[DFT (PBEsol)] Sr3Cu2Zn2As4 (space group P-3m1, trigonal), +2.4% biaxial strain in the (0001) plane: DOS within ~0.4 eV of E_F = 0.054 states/eV per atom, energy relative to the unstrained structure = 11.20 meV per atom, mean in-plane stress σ_∥ (positive = tensile) = 3.370 GPa
[DFT (PBEsol)] delafossite InAgO2, +1.12% shear strain between [1-100] and [11-20] (remark: doubtful: the gap is so narrow that the bands may be inverted): average electron effective mass = 0.30 m_0
[hybrid DFT (HSE06)] Hf3ZrN4O2 (space group Amm2): calculated min. direct gap = 3.279 eV
[DFT (r2SCAN)] RbMnBi (space group P4/nmm, tetragonal) (remark: not the ground state): volume per atom = 34.9 Å3/atom
[rev-vdW-DF2] Sn2ZrS4Te2 (space group P-3m1, trigonal): volume per atom = 25.7 Å3/atom
[DFT (r2SCAN)] MnPd2 (space group C2/m, monoclinic): magnetic moment per atom = 0.00 μ_B/atom
[SevenNet-l3i5 (machine-learned potential)] CuTa2O6 (space group P-421m, tetragonal): lowest zone-center optical phonon frequency (negative if imaginary) = 48.74 cm⁻¹
[rVV10] C6H9FO4 (space group P212121), at 4 GPa: volume per atom = 7.4 Å3/atom [experiment: C6H9FO4 (P212121) at ambient pressure: volume = 8.98 Å³/atom (150 K, diffraction)]
[DFT (r2SCAN)] TaVSi (space group P4/nmm, tetragonal): elastic modulus C33 = 434.9 GPa, elastic modulus C44 = 126.2 GPa, Poisson's ratio from the Hill-averaged bulk and shear moduli = 0.364
[r²SCAN+rVV10] Ca2IrInO6 (space group C2/m, monoclinic): calculated bandgap energy = 0.00 eV
[mTASK] MgInAlTe4 (space group I-4, tetragonal): orientationally averaged effective hole mass (harmonic average) = 0.422 m_0
[PET-OMat-S (machine-learned potential)] CrPt5As (space group P4/mmm, tetragonal) (remark: without LO-TO splitting): highest-frequency Γ mode without LO–TO splitting = 232 cm⁻¹
[DFT (PBEsol)] Ca2YFe3O8 (space group P4/mmm, tetragonal): calculated bandgap energy = 0.00 eV
[hybrid DFT (HSE06)] Mg2Cd2S3Se (space group Pmm2, orthorhombic): onset of the high-absorption region (α ≥ 10/μm) = 4.268 eV, R(589 nm) = 14.04 %, index of refraction n for 589 nm light = 2.198, absorption index k at 589 nm = 0.000, index of refraction n for 193 nm light = 2.623, absorption index k at 193 nm = 1.207
[SevenNet-l3i5 (machine-learned potential)] RePdO4 (space group P21/c) (remark: without LO-TO splitting): highest-frequency Γ mode without LO–TO splitting = 811 cm⁻¹
[evGW0@r²SCAN] Ge2Sb2Se5 (space group Cm, monoclinic), +0.5% uniaxial strain along [100] (remark: doubtful: the gap is so narrow that the bands may be crossed or inverted): calculated min. direct gap = 0.132 eV
[r²SCAN+D3(BJ)] C9H3BCl4F2N2 (space group P-1, triclinic), at 1.5 GPa (remark: doubtful): orientationally averaged effective hole mass (harmonic average) = 2.283 m_0
[DFT (PBEsol)] AgZnGaS3 (space group Cm, monoclinic), -1% biaxial strain in the (001) plane: calculated min. direct gap = 0.796 eV
[WC] SrTiP2O8 (space group P-3m1, trigonal): calculated min. direct gap = 2.452 eV
[PBEsol+U] Rb2VF4 (space group I4/mmm, tetragonal), spins parallel: maximum atom-resolved spin moment = 2.229 Bohr magnetons
[BLYP] TaAu2 (space group Immm, orthorhombic) (remark: doubtful: it includes the strain energy of another functional's geometry): heat of formation = 0.13 eV/atom
[AM05] La3O4At (space group P4/mmm, tetragonal): calculated min. direct gap = 3.013 eV
[hybrid DFT (HSE06)] SrPb5Te6 (space group C2/m), -3% biaxial strain in the (001) plane: cell length a = 7.786 angstrom, lattice parameter b = 13.49 angstrom, unit cell dimension c = 8.224 angstrom, crystallographic density D_x = 7.657 g/cm3, nearest-neighbor distance averaged over all atoms = 3.229 angstrom, shortest center-to-vertex distance in the Sr coordination polyhedron = 3.275 angstrom
[DFT (PBEsol)] Mn12Si5 (space group R32, rhombohedral): DOS within ~0.4 eV of E_F = 1.019 states/eV per atom, spin polarization near E_F = 6.17 %, maximum atom-resolved spin moment = 1.707 Bohr magnetons
[PET-OMat-S (machine-learned potential)] Mn4NiAl5 (space group P4/mmm, tetragonal): volume per atom = 13.0 Å3/atom
[HSE06+D3(BJ)] C13H17I2N5O2Pt (space group P-1, triclinic): average electron effective mass = 3.76 m_0
[hybrid DFT (HSE06)] WMo2Te6 (space group C2/m, monoclinic), +2.4% biaxial strain in the (001) plane: calculated bandgap energy = 0.00 eV
[hybrid DFT (HSE06)] BaHfSe3 (space group Amm2, orthorhombic): volume per atom = 28.2 Å3/atom
[DFT (r2SCAN)] baddeleyite (ZrO2), -4.5% uniaxial strain along [001] (remark: doubtful): orientationally averaged effective hole mass (harmonic average) = 1.714 m_0
[DFT (PBEsol)] Hf2MoCo6Al3 (space group P4/mmm, tetragonal), +3.6% biaxial strain in the (001) plane (remark: doubtful): energy relative to the unstrained structure = 26.42 meV per atom
[DFT (PBEsol)] ReAu3Cu (space group C2/c, monoclinic): volume per atom = 15.5 Å3/atom
[rev-vdW-DF2] GeSe (space group P63/mmc, hexagonal), at 2 GPa: DOS within ~0.2 eV of E_F = 0.172 states/eV per atom, average Fermi velocity = 6.364 10⁵ m/s, Voigt–Reuss–Hill shear modulus = 32.74 GPa, aggregate Young's modulus Y (VRH) = 83.81 GPa, ΔH relative to the NaCl-type structure = 79.41 meV per atom, Poisson's ratio from the Hill-averaged bulk and shear moduli = 0.280